DFT results

LDA gives GaAlNP [P3m1] a lowest optical-branch frequency at the BZ center (negative for an imaginary mode) of 112.4 cm^-1.

PET-OMat-S (machine-learned potential) gives Cr$_{5}$TaN$_{6}$ [P-6m2] a ΔH$_{f}$ of -0.62 eV atom⁻¹.

LDA gives PbSi$_{7}$C$_{8}$ [P3m1] (+1.5% uniaxial deformation along [0001]) a unit cell dimension a of 3.130 Å, a cell parameter along the c axis of 21.00 Å, a density of 4.659 g/cm³, a mean NN distance of 1.905 Å, a shortest Si nearest-neighbour distance of 1.836 Å and a maximum first-shell bond length around silicon of 1.916 Å.

SevenNet-l3i5 (machine-learned potential) gives CdHgPtGd [F-43m] (+0.8% uniaxial deformation along [111]) an elastic strain energy of 0.140 meV per atom and a uniaxial stress σ (positive in tension) of 0.242 GPa.

LDA gives NbWSe3Te [P3m1] a density of states within about 0.2 eV of the Fermi energy of 0.666 states/eV per atom.

PET-OMat-S (machine-learned potential) gives CrCs$_{2}$S$_{2}$ [Ibam] a ΔH$_{f}$ of -0.86 eV atom⁻¹.

MACE-MPA-0 (machine-learned potential) gives Mn2TeO6 [P42/mnm] (-1% uniaxial strain along [110]) an elastic strain energy of 0.649 meV per atom and a uniaxial stress σ (positive in tension) of -1.779 GPa.

PET-OMat-S (machine-learned potential) gives HgZn$_{3}$STe$_{3}$ [Pmm2] a bulk modulus B of 44 GPa.

PBEsol predicts that TaWN$_{2}$ [P3m1] (at the lattice parameters of WMoN$_{2}$) has a calculated E$_{g}$ of 0.00 eV.

WC gives Ti$_{2}$LuNaO$_{6}$ [Amm2] (under an applied pressure of 2.5 GPa) a calculated E$_{g}$ of 2.26 eV.

SevenNet-l3i5 (machine-learned potential) predicts that Au$_{3}$P [P-3m1] has a V/N of 19.3 Å^3/atom.

LDA predicts that TiSb [Fm-3m] (remark: doubtful: it includes the strain energy of another functional's geometry) has an energy relative to the P63/mmc phase of 160.1 meV per atom.

B3LYP predicts that CuLi$_{3}$O$_{3}$ [P4$_{2}$/mnm] ((001) in-plane biaxial strain of +1.5%) has a calculated E$_{g}$ of 3.00 eV. When CuLi3O3 (phase not stated) is measured, the band gap is 0.88 eV (298 K, n-type).

PET-MAD-S 1.6 (machine-learned potential) predicts that TiZrSi$_{2}$ [P2$_{1}$/m] has a ΔH$_{f}$ of -0.87 eV atom⁻¹.

PBEsol predicts that Ni3Si [Pm-3m] (remark: without LO-TO splitting) has a top zone-centre optical mode of 337 cm^-1.

PBEsol predicts that rutile HfO$_{2}$ has a V/N of 12.3 Å^3/atom. As measured, HfO2 (P21/c) has a volume of 11.53 Å³/atom (diffraction).

r²SCAN+rVV10 predicts that AlGa$_{2}$NAs$_{2}$ [Imm2] has a V/N of 17.9 Å^3/atom.

PBEsol gives YLaH$_{6}$O$_{6}$ [P-6] ((0001) in-plane biaxial strain of +1.2%) a hole conductivity effective mass (directional harmonic mean) of 1.003 m_e, an elastic strain energy of 0.840 meV per atom and a mean biaxial stress (tension positive) of 1.285 GPa.

HSE06@PBE gives Zr$_{3}$Pb$_{2}$CaO$_{9}$ [Amm2] a calculated E$_{g}$ of 4.42 eV.

r²SCANh predicts that HfPbO$_{3}$ [I4/m] has a calculated E$_{g}$ (direct) of 3.539 eV. When HfPbO3 (perovskite, Pbam) is measured, the band gap is 3.4 eV (optical measurement).

LDA gives AgS [F-43m] a V/N of 21.0 Å^3/atom.

PBEsol predicts that Sr$_{3}$SiS [P3m1] (under an applied pressure of 2 GPa) has a V/N of 29.9 Å^3/atom.

PBE gives Mn$_{3}$CrAgO$_{8}$ [C2/m] a calculated E$_{g}$ (direct) of 0.469 eV.

LDA predicts that a freestanding sheet of Bi$_{3}$SbTe$_{6}$ has a calculated E$_{g}$ of 0.79 eV.